Calculated properties

## ordered CdS0.5Te0.5 (P3m1), -0.75% biaxial strain in the (0001) plane
PET-OMAD-S (machine-learned potential) results
wavenumber of the lowest-lying optical phonon at the Brillouin zone centre (negative if imaginary): 17.16 cm^-1

## IrNi3 (Pmm2)
DFT (PBEsol) results
polycrystalline Poisson's ratio ν (Hill average): 0.334
polycrystalline longitudinal sound velocity: 5.364 km/s
transverse acoustic velocity vT in polycrystalline form: 2.681 km/s
Debye characteristic temperature from elastic data: 396.7 K

## HfSiO4 (F-43m)
LAK results
calculated E_gap: 4.9 eV
observed: HfSiO4 (amorphous): band gap = 6.0 eV

## WO3 (P4/nmm)
DFT (PBE) results
mean atomic volume: 14 Å3/atom
observed: volume = 13.83 Å³/atom (diffraction)

## CaSrTi2O6 (Amm2)
hybrid DFT (HSE06) results
calculated minimum direct band gap: 3.895 eV

## Li6O2ClBr (P4/mmm)
DFT (PBE) results
elastic constant C33: 88.75 GPa
elastic constant C44: 44.46 GPa
polycrystalline Poisson's ratio ν (Hill average): 0.208
polycrystalline longitudinal sound velocity: 6.264 km/s
transverse acoustic velocity vT in polycrystalline form: 3.803 km/s
Debye characteristic temperature from elastic data: 543.5 K

## V3Mn3Sn2 (Pm), +1% uniaxial strain along [010]
DFT (PBEsol) results
remark: doubtful
net spin moment: 0.5 μB per atom

## HfW5N6 (P-6m2)
DFT (r2SCAN) results
mean atomic volume: 10 Å3/atom

## ordered Cd0.5Zn0.5O (P3m1), -0.75% biaxial strain in the (10-10) plane
PBEsol+U results
energy difference ΔE with respect to the unstrained lattice: 0.699 meV/atom
mean biaxial stress (tension positive): -1.059 GPa

## VRuS4 (P2_1/c), at 5 GPa
HSEsol results
max. atomic spin moment ms: 2.449 Bohr magnetons

## Na2TaNbO6 (R-3), -3% uniaxial strain along [0001]
DFT (PBE) results
me*: 0.51 m_0

## La2WMoN6 (Pmm2), +2.4% uniaxial strain along [010]
DFT (PBE) results
remark: doubtful
c lattice constant: 4.437 angstrom

## ordered SnSe0.5S1.5, nanosheet, +0.75% biaxial strain in its plane
DFT (r2SCAN) results
calculated E_gap: 1.5 eV

## HfSnGe2O8 (I-4)
DFT (PBEsol) results
mean atomic volume: 10 Å3/atom

## Os (P63/mmc), +3% biaxial strain in the (11-20) plane, other dimensions held
DFT (PBE) results
remark: without LO-TO splitting
ω_max(Γ): 166 cm^-1

## K3Bi (Fm-3m), at 2 GPa
DFT (PBEsol) results
remark: doubtful
hole effective mass (harmonic mean over directions): 0.332 m_0

## tetragonal VIr, +1.5% biaxial strain in the (001) plane
DFT (PBEsol) results
cell length a: 2.762 angstrom
c lattice constant: 3.593 angstrom
mass density: 14.74 g/cm^3
mean nearest-neighbor separation: 2.653 angstrom
shortest V–neighbor distance in the first coordination shell: 2.653 angstrom
longest V–neighbour distance in the first coordination sphere: 2.762 angstrom
observed: unstrained VIr (P4/mmm): a = 2.77, c = 3.651 Å (diffraction)

## CoCuC2 (Amm2)
DFT (PBE) results
mean atomic volume: 9 Å3/atom

## GeSe, nanosheet, +1.5% biaxial strain in its plane
DFT (PBEsol) results
energy difference ΔE with respect to the unstrained lattice: 3.492 meV/atom
mean normal membrane stress (tension positive): 0.945 N/m

## KScTi2O6 (P4/mmm)
SevenNet-l3i5 (machine-learned potential) results
ΔHf: -2.8 eV atom⁻¹

## Mo2ReS5Se, nanosheet, +2% uniaxial strain along a shortest lattice vector
DFT (PBE) results
calculated E_gap: 0.0 eV

## BiSb5Se9, nanosheet, +2.4% uniaxial strain in its plane, at right angles to a shortest lattice vector
DFT (PBEsol) results
energy difference ΔE with respect to the unstrained lattice: 3.135 meV/atom
uniaxial stress (tension positive): 1.504 N/m

## Ti2TaNbW4 (P2/m), +1.5% uniaxial strain along [100], other dimensions held
DFT (PBEsol) results
electronic DOS in a window of about ±0.2 eV centered on the Fermi energy: 1.143 states/eV per atom
energy difference ΔE with respect to the unstrained lattice: 3.505 meV/atom
axial stress under uniaxial loading (tensile positive): 4.812 GPa

## ZrTaCN (R3m)
DFT (PBE) results
cell length a: 3.209 angstrom
c lattice constant: 15.82 angstrom
mass density: 10.53 g/cm^3
mean nearest-neighbor separation: 2.241 angstrom
shortest Zr–neighbor distance in the first coordination shell: 2.290 angstrom
longest Zr–neighbour distance in the first coordination sphere: 2.340 angstrom

## NbFeCo3Cu3 (P-4m2)
DFT (PBEsol) results
mean atomic volume: 12 Å3/atom

## Sn6S3SeTe2 (C2/m)
PET-MAD-S 1.6 (machine-learned potential) results
wavenumber of the lowest-lying optical phonon at the Brillouin zone centre (negative if imaginary): -68.93 cm^-1

## ZnSc2O4 spinel
SevenNet-0 (machine-learned potential) results
mean atomic volume: 12 Å3/atom

## MgCu2SnS4 (I-4)
DFT (PBEsol) results
mean atomic volume: 20 Å3/atom

## Si2CGe (P-4m2), +2% biaxial strain in the (001) plane, other dimensions held
DFT (r2SCAN) results
electronic DOS in a window of about ±0.2 eV centered on the Fermi energy: 0.076 states/eV per atom
energy difference ΔE with respect to the unstrained lattice: 10.15 meV/atom
mean biaxial stress (tension positive): 5.315 GPa

## CdGeN2 (P3m1)
RPBE results
remark: without LO-TO splitting
ω_max(Γ): 740 cm^-1

## InN (P-6m2)
DFT-LDA results
mean atomic volume: 13 Å3/atom
observed: InN (P63mc): volume = 15.39 Å³/atom (diffraction)

## MoNi (P4/mmm)
MACE-MPA-0 (machine-learned potential) results
shear modulus (VRH average): 79.04 GPa
Young's modulus (Voigt–Reuss–Hill average): 213.6 GPa
elastic constant C11: 365.4 GPa
elastic constant C12: 171.2 GPa
elastic constant C13: 181.5 GPa
elastic constant C33: 353.2 GPa